With DFT (PBEsol), we obtain for a nanosheet of MoWTe4 an electronic DOS in a window of about ±0.2 eV centered on the Fermi energy of 0.186 states/eV per atom and an average in-plane Young's modulus of the sheet of 89.32 N/m. Calculations on MgCdZn2O4 (Amm2) (-1.6% uniaxial strain along [010]) with HSE06@PBE yield a calculated min. direct gap of 2.292 eV. With HSE06@PBE, we obtain for Au3KS2 (C2/m, No. 12) a calculated band-gap energy of 2.03 eV. With optB86b-vdW, we obtain for W2VTa (P2/m, No. 10) (remark: doubtful: it includes the strain energy of another functional's geometry) an E_f of -0.05 eV per atom. Calculations on B2 ZnY (Pm-3m, No. 221) with MS2 yield an electronic DOS in a window of about ±0.2 eV centered on the Fermi energy of 1.043 states/eV per atom and an average electron speed at the Fermi level of 3.298 10⁵ m/s. With DFT (PBE), we obtain for Zr3HfO8 (Pmm2, No. 25) a bulk elastic modulus of 167 GPa. With DFT (PBEsol), we obtain for TiHfSrSnO6 (Pmm2, No. 25) an E_f of -2.87 eV per atom. Calculations on InNO4 (P3221, No. 154) with DFT (PBE) yield a volumetric mass density of 5.112 g/cm^3, a mean nearest-neighbour (NN) spacing of 1.521 Å, a cell length a of 4.435 Å, a c lattice constant of 11.03 Å and an average In-site bond length (4 nearest neighbors) of 2.223 Å. Calculations on Pb2LaNaO6 (P4/mmm, No. 123) with optB88-vdW (remark: doubtful) yield an electronic DOS in a window of about ±0.2 eV centered on the Fermi energy of 0.059 states/eV per atom. Calculations on a nanosheet of TiSSe with vdW-DF-C09 (remark: doubtful) yield an electron affinity (EA) of 5.95 eV. Experiment gives unstrained ZrO2 (P21/c) a volume of 11.72 Å³/atom (diffraction). With SCAN, we obtain for anatase-type ZrO2 ((001) in-plane biaxial strain of +1.5%) a cell volume per atom of 14.5 Å3/atom. With DFT (PBE), we obtain for a nanosheet of Hf3S5Te a calculated min. direct gap of 1.438 eV. With DFT (PBEsol), we obtain for SnTiPb2O6 (P4/mmm, No. 123) a hole effective mass (harmonic mean over directions) of 0.464 mₑ. With DFT (PBE), we obtain for alarsite (AlAsO4) ((0001) in-plane biaxial strain of +1%) a relative change in the (0001) interplanar spacing of -0.449 %. With PET-OMAD-S (machine-learned potential), we obtain for In2B3N5 (Imm2, No. 44) a cell volume per atom of 8.9 Å3/atom. With rSCAN, we obtain for BiTi6Sb (P-6m2, No. 187) an electronic DOS in a window of about ±0.2 eV centered on the Fermi energy of 1.411 states/eV per atom. Calculations on GaAlN2 (P3m1, No. 156) ((11-20) in-plane biaxial strain of -2%) with r²SCAN+rVV10 yield an energy relative to the unstrained structure of 11.43 meV/atom and a mean in-plane normal stress in the tension-positive convention of -8.460 GPa. With DFT (PBEsol), we obtain for CoNiSi4 (R-3m) (+1% uniaxial strain along [1-100]) a calculated band-gap energy of 0.00 eV. With DFT (PBEsol), we obtain for YAlN2 (P4/mmm) a calculated min. direct gap of 0.480 eV. Calculations on In4PAsSb2 (R3m, No. 160) with DFT (PBEsol) yield a cell volume per atom of 30.6 Å3/atom. With DFT (PBE), we obtain for ZrHfS4 (I-4m2, No. 119) a calculated min. direct gap of 1.056 eV. Calculations on Ba2CaWO6 (I4/m) (-1.2% biaxial strain in the (110) plane) with DFT (PBE) (remark: doubtful) yield a hole effective mass (harmonic mean over directions) of 2.225 mₑ. With PBE+D3(BJ), we obtain for Mo3WS8 (P-6m2, No. 187) ((0001) in-plane biaxial strain of -1%) a cell length a of 3.118 Å, a c lattice constant of 24.25 Å, a volumetric mass density of 5.922 g/cm^3, a mean nearest-neighbour (NN) spacing of 2.394 Å, a shortest bond length from W to its first coordination sphere of 2.400 Å and a longest W–neighbour distance in the first coordination sphere of 2.400 Å. Calculations on NiCoRu (C2/m, No. 12) (uniaxially strained by +1.5% along [010]) with DFT (PBEsol) yield an electronic DOS in a window of about ±0.2 eV centered on the Fermi energy of 1.390 states/eV per atom, a degree of spin polarisation around EF of -16.64 %, a maximum site-projected spin moment of 1.368 μ_B, an energy relative to the unstrained structure of 2.292 meV/atom and a σ_uniaxial (tensile > 0) of 4.103 GPa.